First-principles data

| Crystal | Space group | Case | lab value | Theory | Remark | Top optical phonon [cm-1] |
|---|---|---|---|---|---|---|
| hcp Sc | - | under 3 GPa pressure | Sc (P63/mmc) at ambient pressure: highest zone-centre phonon 230.5 cm⁻¹ (inelastic neutron scattering) | PBEsol | without LO-TO splitting | 254 |
| orthorhombic CoPtPdZn | Pmm2, orthorhombic | - | - | SevenNet-l3i5 (machine-learned potential) | without LO-TO splitting | 183 |
| SnCdTe2 | R-3m | - | - | PBE | without LO-TO splitting | 120 |
| orthorhombic HfWO5 | Pmn2_1, orthorhombic | - | - | PET-MAD-S 1.6 (machine-learned potential) | without LO-TO splitting | 983 |
| rhombohedral ZnSnN2 | R3m, rhombohedral | using the ZnGeN2 cell parameters | - | PET-OMAD-S (machine-learned potential) | without LO-TO splitting | 734 |
| ZB GaAs | - | [110]–[001] shear strain: +4.5% | unstrained GaAs (F-43m): highest zone-centre phonon 268.2 cm⁻¹ (far-infrared ellipsometry) | bond-order (force field) | without LO-TO splitting | 306 |
| B2 TiRu | Pm-3m | +1.6% biaxial strain in the (110) plane | - | r2SCAN | without LO-TO splitting | 225 |
| orthorhombic Ta2O5 | Cmmm, orthorhombic | +1% uniaxial strain parallel to [010] | - | PET-OMAD-S (machine-learned potential) | without LO-TO splitting | 816 |